crystal & symmetry & case & method & remark & result & expt. \\
\hline
orthorhombic YNi$_4$Si (041) surface & Cmmm & NM calculation & DFT (r2SCAN) & - & workfunction 3.92 eV & - \\
trigonal Ca$_7$Cu$_{16}$MgS$_{16}$ (01$\bar{1}$2) surface & P$\bar{3}$m1 & - & DFT (r2SCAN) & - & surface energy γ 0.48 J/m2 & - \\
Sr8LuHf7N16 & C2/m & (12-1) surface & DFT (r2SCAN) & - & surface energy γ 0.81 J/m2 & - \\
cubic Gd$_3$Ga$_5$O$_{12}$ & Ia$\bar{3}$d & B$_{\mathrm{i}}$ & DFT (r2SCAN) & may include the filling of a band & binding energy E$_b$ of one inserted B atom -3.94 eV & - \\
Sc6Se5 & C2/m & (10-1) surface & DFT (r2SCAN) & on (10−1), next to Sc & DFT-r2SCAN reaction barrier for NH$_3$ dissociation from the adsorbed molecular precursor 0.86 eV; r2SCAN energy of NH$_3$ fragments coadsorbed on neighboring sites -2.18 eV; transition-state (TS) energy for NH$_3$ splitting at the r2SCAN level -0.104 eV & - \\
tetragonal Pt$_2$Cd & I4$_1$/amd & - & RPBE & on (116) & EDL capacitance calculated with the RPBE functional 15.5 μF/cm²; RPBE potential of zero charge U$_{PZC}$ -0.01 V & - \\
orthorhombic TlCuZrSe$_3$ & Cmcm & - & HSE06 with spin-orbit coupling where it matters, averaged at 300 K, over all directions & - & average effective mass of holes with the HSE06 hybrid functional 0.48 m₀ & - \\
orthorhombic CuGeAsTe (110) surface & I2$_1$2$_1$2$_1$ & - & DFT (r2SCAN) & - & molecular CH$_4$ adsorption energy (DFT, r2SCAN) -0.07 eV & - \\
tetragonal CaNi$_2$As$_2$ & I4/mmm & - & DFT (r2SCAN) & - & mass per unit volume 6.25 g cm⁻³; energy above the lowest-energy combination of other phases -20 meV atom⁻¹; cohesive energy of the solid 4.15 eV per atom; total density of states (TDOS) at E$_F$ 0.46 per eV per atom & - \\
CuAlTeS & I212121 & (011) surface, against: CdTe & HSE06, as a correction to r2SCAN+rVV10 & from the mean of two faces 0.6 eV apart & HSE06 depth of the valence band maximum below the vacuum level 5.78 eV; electron affinity χ calculated with HSE06 4.01 eV & - \\
rock-salt TiN & Fm-3m & (100) surface & DFT (r2SCAN) & - & molecular H$_2$S adsorption energy (DFT, r2SCAN) -0.35 eV & - \\
orthorhombic LiSbO$_3$ & Pnna & - & DFT (r2SCAN) & - & E$_{form}$ -1.85 eV per atom & - \\
orthorhombic Ti$_6$AlC$_4$ & Pmma & - & DFT (r2SCAN) & - & magnetic moment per atom 0.00 Bohr magnetons per atom & - \\
orthorhombic MgInCrO$_4$ & Imma & - & the spin-polarised Bethe-Salpeter equation (on G0W0's levels from HSE06) & - & lowest d–d excitation energy from the Bethe–Salpeter equation 1.85 eV & - \\
orthorhombic Y$_6$AgS$_4$ & Cmcm & - & DFT (r2SCAN) & - & magnetic moment per atom 0.00 Bohr magnetons per atom & - \\
K2PbIn2O6 & C2/m & - & DFT (r2SCAN) & - & volume 16.1 Å^3/atom & - \\
Cu12Ga3Ge & P4/mmm & - & DFT (r2SCAN) & - & magnetic moment per atom 0.00 Bohr magnetons per atom & - \\
hexagonal CaNi$_3$Ga$_2$ & P6/mmm & - & r2SCAN+rVV10, Reuss's bound at 300 K & - & B$_R$ (300 K, r2SCAN) 115.6 GPa & - \\
cubic HfZr$_3$O (100) surface & Pm$\bar{3}$m & - & r2SCAN+rVV10 & - & surface energy γ 1.86 J/m2 & - \\
monoclinic BiP$_5$ & P2$_1$/m & - & hybrid DFT (HSE06) & - & computed energy band gap 0.00 eV & - \\
monoclinic Lu$_2$ZrO$_5$ & C2/c & - & hybrid DFT (HSE06) & - & volume 13.7 Å^3/atom & - \\
orthorhombic GaNb$_3$O$_9$ & Pmc2$_1$ & - & r2SCANh & - & computed smallest direct band-gap energy E$_g$,dir 3.94 eV; bandgap calculated with spin–orbit coupling (SOC) 3.92 eV; mass per unit volume 5.25 g cm⁻³; energy above the lowest-energy combination of other phases 92 meV atom⁻¹ & - \\
hexagonal LiAg$_3$Au$_3$ & P6$_3$/m & - & DFT (r2SCAN) & - & E$_{form}$ -0.20 eV per atom & - \\
monoclinic Pr$_3$CoC$_4$ (001) surface & C2/m & NM calculation & DFT (r2SCAN) & - & workfunction 2.33 eV & - \\
rhombohedral Ca$_3$Al$_2$O$_6$ & R3 & - & r2SCAN+rVV10 & - & E$_{form}$ -3.27 eV per atom & Ca3Al2O6 (Pa-3): formation enthalpy = -3590 kJ/mol (298 K, thermochemical tables) \\
orthorhombic Tm$_3$Co$_2$Si$_3$ & Cmcm & - & DFT (r2SCAN) & - & incompressibility 113 GPa & - \\
orthorhombic AlNbCl$_8$ & Cmcm & - & r2SCAN+rVV10 & - & magnetic moment per atom 0.00 Bohr magnetons per atom & - \\
rhombohedral Sc$_2$MgO (10$\bar{1}$4) surface & R$\bar{3}$m & - & r2SCAN+rVV10 & - & surface energy γ 1.18 J/m2 & - \\
cubic KSrDyWO$_6$ & F$\bar{4}$3m & - & r2SCAN+rVV10 & - & E$_{form}$ -3.02 eV per atom & - \\
tetragonal FeCo$_2$ & I4/mmm & - & OFR2 & - & magnetic moment per atom 2.06 Bohr magnetons per atom & - \\
cubic ordered Hg$_{0.25}$Cd$_{0.75}$S (110) surface & P$\bar{4}$3m & - & DFT (r2SCAN) & on (110), next to Cd and S & dissociative adsorption barrier of gas-phase H$_2$ (r2SCAN) 0.434 eV; transition-state (TS) energy for H$_2$ splitting at the r2SCAN level 0.43 eV; r2SCAN energy of H$_2$ fragments coadsorbed on neighboring sites -0.29 eV & - \\
β-BaB$_4$O$_7$ & - & - & DFT (r2SCAN) & - & mass per unit volume 4.55 g cm⁻³; energy above the lowest-energy combination of other phases -13 meV atom⁻¹; cohesive energy of the solid 6.70 eV per atom & BaB4O7 (monoclinic, P21/c): density = 3.57 g/cm³ (single crystal) \\